Simulation summary

In experiments on unstrained SrO (NaCl structure, Fm-3m), the smallest direct gap is 5.79 eV (2 K, at X). HSE06@PBE predicts that rock-salt SrO (Fm-3m) (+1% biaxial strain in the (111) plane) has a theoretical smallest direct gap of 5.093 eV. GW (G0W0 from PBE) gives Na2O (Fm-3m) (at 7.5 GPa) a theoretical smallest direct gap of 4.519 eV. As measured, BeSe (zincblende, F-43m) at ambient pressure has a smallest direct gap of 5.5 eV (direct gap at zone centre). GW (G0W0 from PBE) predicts that zinc-blende BeSe (F-43m) (at 10 GPa) has a theoretical smallest direct gap of 6.417 eV. Measurements on unstrained AlAs (F-43m) find a smallest direct gap of 3.02 eV. DFT (LDA) gives zinc-blende AlAs (+3% axial strain in the [110] direction) a theoretical smallest direct gap of 1.744 eV. When YPtSb (F-43m) at ambient pressure is measured, the band gap is 0.16 eV (high-temperature resistivity). WC gives YPtSb (F-43m) (at 1.5 GPa) a theoretical smallest direct gap of 0.425 eV. PBEsol0 predicts that TiPtSn (F-43m) (cell parameters taken from TiPtGe) has a theoretical smallest direct gap of 3.353 eV. When NaI (Fm-3m) at ambient pressure is measured, the band gap is 5.86 eV. DFT (LDA) predicts that NaI (Fm-3m) (at 0.5 gigapascals) has a theoretical smallest direct gap of 3.509 eV. In experiments on unstrained BaCu2Se2 (Pnma), the band gap is 1.63 eV (diffuse reflectance). DFT-PBE predicts that BaCu2Se2 (I4/mmm) (biaxially strained by -0.5% in the (001) plane) has a theoretical smallest direct gap of 0.465 eV. HSEsol predicts that O3-NaScO2 (at 8 gigapascals) has a theoretical smallest direct gap of 6.565 eV. As measured, NaF (Fm-3m) has a band gap of 12.0 eV (rock-salt, approximate). PBE+D3 predicts that rock-salt NaF has a theoretical smallest direct gap of 6.441 eV. DFT-HSE06 predicts that cubic Li3Bi has a theoretical smallest direct gap of 1.655 eV. Experimentally, unstrained GaAs (zincblende, F-43m) has a band gap of 1.4 eV. GW (G0W0 from PBE) gives zinc-blende GaAs (F-43m) (-3% biaxial strain in the (111) plane) a theoretical smallest direct gap of 1.347 eV. In experiments on SnS2 (P-3m1), the smallest direct gap is 2.88 eV (optical measurement). GW (G0W0 from PBE) predicts that 2H-SnS2 has a theoretical smallest direct gap of 2.470 eV. PBE0 predicts that TlYTe2 (R-3m) (cell parameters taken from TlSbTe2) has a theoretical smallest direct gap of 2.114 eV. PBE0 predicts that Ga2AlAs3 (I-4m2) (+1.5% axial strain in the [100] direction) has a theoretical smallest direct gap of 2.146 eV. Experimentally, Cd0.5Zn0.5Se (alloy, F-43m) has a band gap of 2.1 eV (experimental value quoted from Adachi's 2009 compilation). DFT-r2SCAN gives ordered Cd0.5Zn0.5Se (R3m) a theoretical smallest direct gap of 1.187 eV. mBJ gives CsAu (Pm-3m) (biaxially strained by +0.8% in the (110) plane) a theoretical smallest direct gap of 1.293 eV. HSEsol gives vacancy-ordered double perovskite Cs2TeI6 (at 2 gigapascals) a theoretical smallest direct gap of 2.081 eV. In experiments on ZnSe0.5Te0.5 (alloy, F-43m) at ambient pressure, the band gap is 2.3 eV. DFT-PBEsol gives ordered ZnSe0.5Te0.5 (P-4m2) (at 6 gigapascals) a theoretical smallest direct gap of 1.116 eV. When AlP (F-43m) is measured, the smallest direct gap is 3.62 eV. GW (G0W0 from PBE) predicts that B3 AlP has a theoretical smallest direct gap of 4.204 eV. Measurements on LiO (P63/mmc) find an optical gap of 3.0 eV (powder, 295 K, UV/Vis diffuse reflectance). revPBE+D3 predicts that hexagonal LiO (P63/mmc) has a theoretical smallest direct gap of 2.110 eV. GLLB-SC predicts that ScAlN2 (R-3m) (-0.8% biaxial strain in the (0001) plane) has a theoretical smallest direct gap of 3.979 eV. GW (G0W0 from PBE) gives antifluorite Li2S a theoretical smallest direct gap of 6.039 eV. In the lab, unstrained ZnS (2H, P63mc) shows a band gap of 3.91 eV (2 K, gap at Gamma). HSE06@PBE predicts that wurtzite ZnS (biaxially strained by -1% in the (11-20) plane) has a theoretical smallest direct gap of 3.534 eV. In experiments on unstrained CdBr2 (R-3m), the band gap is 4.47 eV. rev-vdW-DF2 predicts that CdCl2-type CdBr2 (biaxially strained by +1.2% in the (0001) plane) has a theoretical smallest direct gap of 2.589 eV. Measurements on unstrained TlBr (Pm-3m) find a smallest direct gap of 3.02 eV. GW (G0W0 from PBE) gives TlBr (Fm-3m) (cell parameters taken from TlCl) a theoretical smallest direct gap of 2.407 eV. Experiment gives LiBr (Fm-3m) at ambient pressure a band gap of 7.6 eV. GW (G0W0 from PBE) predicts that rock-salt LiBr (at 10 gigapascals) has a theoretical smallest direct gap of 8.136 eV. As measured, Rb2SnCl6 (Fm-3m) at ambient pressure has an optical gap of 4.42 eV (powder, diffuse reflectance). SCAN gives vacancy-ordered double perovskite Rb2SnCl6 (Fm-3m) (at 2 gigapascals) a theoretical smallest direct gap of 2.852 eV. Experimentally, SrSe (NaCl type, Fm-3m) at ambient pressure has a smallest direct gap of 4.47 eV (single crystal, 2 K, direct gap at X point). GW (G0W0 from PBE) gives rock-salt SrSe (at 4 gigapascals) a theoretical smallest direct gap of 3.894 eV. As measured, unstrained SiC (cubic, F-43m) has a smallest direct gap of 6.0 eV (300 K). GFN1-xTB (tight binding) predicts that 3C-SiC (F-43m) (+4.5% axial strain in the [111] direction) has a theoretical smallest direct gap of 3.596 eV. Measurements on unstrained NaInO2 (rhombohedral delafossite, R-3m) find a band gap of 3.9 eV (powder, diffuse reflectance spectroscopy). DFT (LDA) predicts that NaInO2 (R-3m) (+3.6% biaxial strain in the (0001) plane) has a theoretical smallest direct gap of 1.858 eV. As measured, GaP (F-43m) has a smallest direct gap of 2.74 eV (approximate). HSE06@PBE gives zinc-blende GaP (F-43m) a theoretical smallest direct gap of 2.790 eV.